Formula, Space group, Case, Method, Remark, Result, experimental value
InCu, P4/mmm, -, rSCAN, -, electronic density of states near the Fermi level (within about 0.2 eV) 0.344 states/eV per atom; Fermi velocity averaged over the Fermi surface 11.57 10⁵ m/s, -
OsNbLi₂O₆, R3̄, -, WC, -, electronic density of states near the Fermi level (within about 0.2 eV) 0.443 states/eV per atom; spin polarization around the Fermi energy 46.84 %; maximum atom-resolved spin moment 0.820 μB, -
TaGe, P63/mmc, -, PBEsol, -, electronic density of states near the Fermi level (within about 0.2 eV) 0.818 states/eV per atom; Fermi velocity averaged over the Fermi surface 4.214 10⁵ m/s, -
NbP, P6₃/mmc, -, WC, -, electronic density of states near the Fermi level (within about 0.2 eV) 0.503 states/eV per atom; Fermi velocity averaged over the Fermi surface 4.306 10⁵ m/s; structural energy difference relative to the I41md form 505.3 meV atom⁻¹, -
SnCuO₂, P4mm, biaxially strained by -0.5% in the (001) plane, rev-vdW-DF2, doubtful, electronic density of states near the Fermi level (within about 0.2 eV) 0.325 states/eV per atom; Fermi velocity averaged over the Fermi surface 4.005 10⁵ m/s, -
ReMoSTe₃, P3m1, -, rSCAN, -, electronic density of states near the Fermi level (within about 0.2 eV) 0.456 states/eV per atom, -
Ge₂SbGaTe₅, P3m1, biaxially strained by -1.5% in the (0001) plane, rev-vdW-DF2, doubtful, electronic density of states near the Fermi level (within about 0.2 eV) 0.333 states/eV per atom; elastic strain energy 2.941 meV atom⁻¹, -
MoNbS₄, P6̄m2, "uniaxial ε_[112̄0] = +1.5%, ε⊥ = 0", PBE+D3(BJ), -, electronic density of states near the Fermi level (within about 0.2 eV) 0.436 states/eV per atom; elastic strain energy 2.102 meV atom⁻¹; uniaxial normal stress (compression negative) 2.851 GPa, -
ZnB₄Ge, Pmmm, pressurized to 9 GPa, PBE, -, electronic density of states near the Fermi level (within about 0.2 eV) 0.180 states/eV per atom, -
FeRuBi₂O₆, R3, -, r2SCAN, -, electronic density of states near the Fermi level (within about 0.2 eV) 0.515 states/eV per atom; spin polarization around the Fermi energy 59.45 %; maximum atom-resolved spin moment 3.965 μB, -
CoPdOS, R3m, biaxially strained by -2% in the (112̄0) plane, PBE, doubtful, electronic density of states near the Fermi level (within about 0.2 eV) 0.336 states/eV per atom, -
CuO, P4₂/mmc, -, PBE, -, electronic density of states near the Fermi level (within about 0.2 eV) 0.563 states/eV per atom; Fermi velocity averaged over the Fermi surface 2.927 10⁵ m/s, -
TiSn2C3, P3m1, -, PBEsol, -, electronic density of states near the Fermi level (within about 0.2 eV) 0.510 states/eV per atom, -
Pd, -, -, PBEsol, -, electronic density of states near the Fermi level (within about 0.2 eV) 2.270 states/eV per atom; Fermi velocity averaged over the Fermi surface 2.774 10⁵ m/s; modulus of rigidity (Hill average) 52.77 GPa; Young's modulus E in the Hill approximation 146.5 GPa; elastic tensor component C11 252.0 GPa; elastic tensor component C12 199.8 GPa, "shear modulus 43 GPa (polycrystal, coarse-grained, fully dense), Young's modulus 121 GPa, C11 227.1 GPa (single crystal, 300 K), C12 176.1 GPa (fcc)"
ordered ZnSnS₁.₅Se₀.₅, Pm, -, rev-vdW-DF2, doubtful, electronic density of states near the Fermi level (within about 0.2 eV) 0.076 states/eV per atom, -
NiIrGeSi, Pmn2₁, strained +4.5% in shear between [010] and [001], PBE, -, electronic density of states near the Fermi level (within about 0.2 eV) 0.190 states/eV per atom, -
TaMoS2Se2, P-6m2, +3% uniaxial strain along [1-100], PBE+D3(BJ), -, electronic density of states near the Fermi level (within about 0.2 eV) 0.450 states/eV per atom; elastic strain energy 9.085 meV atom⁻¹; uniaxial normal stress (compression negative) 5.011 GPa, -
Al₂Pt, P4/mmm, -, LAK, -, electronic density of states near the Fermi level (within about 0.2 eV) 0.383 states/eV per atom; Fermi velocity averaged over the Fermi surface 8.541 10⁵ m/s, -
CsCl-type AlIr, -, -, r2SCAN+SOC, doubtful, electronic density of states near the Fermi level (within about 0.2 eV) 0.225 states/eV per atom, -
PbSi₇, R3m, -, PBE, -, electronic density of states near the Fermi level (within about 0.2 eV) 0.128 states/eV per atom, -
CoCuAl2, P4/mmm, at 2.5 GPa, LAK, -, electronic density of states near the Fermi level (within about 0.2 eV) 0.435 states/eV per atom, -
ordered Ta₀.₅Nb₀.₅C, P4/mmm, +1.5% strain applied along the [110] axis, r2SCAN, -, electronic density of states near the Fermi level (within about 0.2 eV) 0.326 states/eV per atom; Fermi velocity averaged over the Fermi surface 8.914 10⁵ m/s; elastic strain energy 3.885 meV atom⁻¹; uniaxial normal stress (compression negative) 7.914 GPa, -
Ni₆PtMn, Fm3̄m, +1.5% strain applied along the [001] axis, PBE, -, electronic density of states near the Fermi level (within about 0.2 eV) 1.175 states/eV per atom; maximum atom-resolved spin moment 3.390 μB, -
W2Mo2Ru3Rh, Pm, -3.6% uniaxial strain along [100], PBEsol, -, electronic density of states near the Fermi level (within about 0.2 eV) 0.809 states/eV per atom; elastic strain energy 20.54 meV atom⁻¹; uniaxial normal stress (compression negative) -11.69 GPa, -